DFT results

LiScSe2 (P3m1, trigonal) was studied in PET-OMat-S (machine-learned potential), where its volume equals 22.8 Å³ per atom.
Within MACE-MPA-0+D3(BJ) (machine-learned potential), Cu2CaGeTe4 (I-4) (remark: without LO-TO splitting) is found to have a highest zone-center phonon frequency of 201 cm⁻¹.
Within DFT (PBEsol), BaCaTi2O6 (Pmm2) (-1.2% biaxial strain in the (100) plane) is found to have a volume of 11.9 Å³ per atom.
Within DFT (PBEsol), magnesium tetraboride (MgB4) (Pnma, orthorhombic) (biaxially strained by +2.4% in the (100) plane) is found to have a volume of 9.1 Å³ per atom. Experimentally, unstrained MgB4 (Pnma) has a volume of 9.04 Å³/atom (diffraction).
PtPd2Te3Se3 (P3m1, trigonal) was studied in WC, where its density of states within about 0.2 eV of the Fermi level equals 0.416 states/eV per atom.
ZrPd2NiSi4 (Pm, monoclinic) was studied in MACE-MPA-0 (machine-learned potential), where its volume equals 14.8 Å³ per atom.
AuAgO2 (R-3m, rhombohedral) (same cell size and shape as ScAgO2) was studied in rSCAN, where its theoretical band gap equals 0.00 eV.
Within HSE06+D3(BJ), Sn5S6Te4 (P3m1, trigonal) (biaxially strained by -0.8% in the (0001) plane) is found to have a theoretical band gap of 0.00 eV.
Mg2Hg4SSe5 (P3m1, trigonal) (biaxially strained by -2% in the (0001) plane) was studied in SevenNet-l3i5 (machine-learned potential), where its volume equals 28.3 Å³ per atom.
Within WC, ZnTiGa2 (P4/mmm, tetragonal) is found to have a bulk modulus of 119 GPa.
Within rVV10, TaWNb2S8 (P3m1, trigonal) (remark: without LO-TO splitting) is found to have a highest zone-center phonon frequency of 395 cm⁻¹.
Within SevenNet-l3i5 (machine-learned potential), Ag3HfH7 (Fmm2) (remark: doubtful: it relaxed to a cell whose proportions differ from the given one's by over 8%) is found to have a volume of 10.1 Å³ per atom.